r2SCAN run on rhombohedral RbBe2BO3F2 [#167] finished: volumetric mass density = 2.96 g/cm^3, formation energy ΔEcp relative to the most competing phases = -31 meV/atom, cohesive energy = 5.80 eV atom⁻¹
r2SCAN+rVV10 run on AcMoBO6 [P21] finished: formation energy ΔEcp relative to the most competing phases = -12 meV/atom, cohesive energy = 6.59 eV atom⁻¹
r2SCAN+U run on Li2Mn3CrO8 [C2/m] finished: average volume per atom = 10.0 Å³/atom
r2SCAN+rVV10 run on hexagonal CoYGeH2 [#194] finished: average volume per atom = 11.5 Å³/atom
r2SCAN run on EuIr6B4 [P6/mmm] finished: volumetric mass density = 14.32 g/cm^3, cohesive energy = 6.78 eV atom⁻¹, DOS at EF = 0.64 per eV per atom
HSE06 run on PbSnO3 [P-31m] finished: calculated VBM–CBM gap = 3.90 eV [lab value: PbSnO3 (Fd-3m): band gap = 2.8 eV (powder, UV-vis diffuse reflectance)]
r2SCAN run on trigonal BiPd2La2Sb [#156] finished: formation energy per atom = -1.15 eV atom⁻¹
r2SCAN+U run on cubic MnLi2F4 [#227] finished: magnetic moment = 0.00 μB per atom
diffusion Monte Carlo on cohesion (with LDA's fixed nodes, against r2SCAN+rVV10) run on orthorhombic CaSrSi [#62] finished: diffusion Monte Carlo correction to the cohesive energy = -0.34 eV atom⁻¹
r2SCAN run on rhombohedral KBO2 [#167] finished: volumetric mass density = 2.40 g/cm^3, formation energy ΔEcp relative to the most competing phases = -49 meV/atom, cohesive energy = 5.65 eV atom⁻¹ [lab value: density = 2.3 g/cm³ (298 K)]
r2SCAN run on tetragonal Bi2YO4I [#123] finished: formation energy per atom = -2.09 eV atom⁻¹
r2SCAN+rVV10 run on tetragonal YAsTe [#129] finished: formation energy per atom = -1.34 eV atom⁻¹